Q: What does PBEsol+D3(BJ) give for InAlGaN3 (Pmm2) (2 + 2 superlattice) (remark: doubtful: it includes the strain energy of another functional's geometry)?
A: The enthalpy of formation is -0.68 eV per atom.

Q: What does optB86b-vdW give for MnFeNi2Ge2 (P-6m2) (2 + 2 superlattice)?
A: The atomic volume is 12.2 Å³ per atom.

Task: estimate the r2SCAN result for Ga1 Ir1 Re6 (No. 123) (superlattice, 1/1 stacking).
Answer: enthalpy of formation 0.10 eV per atom

Task: estimate the r2SCAN result for Co2NiPdGeSi3 (Pm) (1 + 1 superlattice).
Answer: average DOS within approximately ±0.4 eV of the Fermi level 0.294 states/eV per atom

Task: estimate the GW (G0W0@LDA) result for zinc-blende GaP (F-43m).
Answer: theoretical band gap 2.27 eV
Experiment gives it a band gap of 2.35 eV (sphalerite, 298 K).

Task: estimate the r2SCAN result for MnPtTeSe (Pma2) (2 + 2 superlattice) (remark: doubtful: it includes the strain energy of another functional's geometry).
Answer: enthalpy of formation -0.23 eV per atom

Task: estimate the PBEsol result for zinc-blende AlP (No. 216).
Answer: empirically predicted hardness H$_{V}$ 6.871 GPa, longitudinal acoustic velocity (polycrystalline average) 7.934 km/s, transverse acoustic velocity v$_{T}$ in polycrystalline form 4.407 km/s and Debye temperature Θ$_{D}$ from the average sound velocity 533.6 K
Experiment gives it a Knoop hardness of 500 kgf/mm² (zincblende) and a Debye temperature of 687 K (300 K).

Task: estimate the PBEsol result for 2H-GaAs.
Answer: atomic volume 22.7 Å³ per atom
In experiments on GaAs (F-43m), the volume is 22.59 Å³/atom (diffraction).

Task: estimate the PBE+D3(BJ) result for a freestanding sheet of Ce2 I2 Te1 (bilayer, parallel stacking, I over Te).
Answer: workfunction 3.79 eV

Task: estimate the HSE06@PBE result for a freestanding sheet of Bi1 Sb1 Se1 Te2 (bilayer, 180° twist, Te on top of Bi) (remark: doubtful).
Answer: ionization energy 5.56 eV

Task: estimate the MACE-MPA-0+D3(BJ) (machine-learned potential) result for a freestanding sheet of Bi1 S1 Sb1 Te2 (bilayer, 180° twist, Te on top of Sb).
Answer: binding energy per unit area between the two layers 0.392 J/m²

Q: What does MACE-MPA-0 (machine-learned potential) give for Ag1 Au1 Cd1 Mg2 Zn1 (No. 187) (superlattice, 1/1 stacking)?
A: The Voigt–Reuss–Hill shear modulus is 18.38 GPa, the VRH Young's modulus is 50.41 GPa, the elastic stiffness c11 is 113.7 GPa, the elastic stiffness c12 is 76.07 GPa, the elastic stiffness c13 is 33.43 GPa and the elastic stiffness c33 is 92.50 GPa.

Task: estimate the rev-vdW-DF2 result for a freestanding sheet of B1 Sb1 (bilayer, one layer rotated by 180°, Sb at the hollow site).
Answer: theoretical band gap 0.00 eV

Q: What does SevenNet-l3i5 (machine-learned potential) give for CeYCu4Si2Ge2 (P4mm) (1 + 1 superlattice)?
A: The bulk modulus K is 107 GPa.

Task: estimate the PBE result for Al1 In1 N4 Sc1 Y1 (No. 8) (superlattice, 1/1 stacking).
Answer: theoretical band gap 1.46 eV

Q: What does HSE06 give for a freestanding sheet of Mo1 S1 Se1 (two stacked monolayers, same orientation, sulfur over hollow sites) (remark: doubtful)?
A: The ionization energy is 4.83 eV.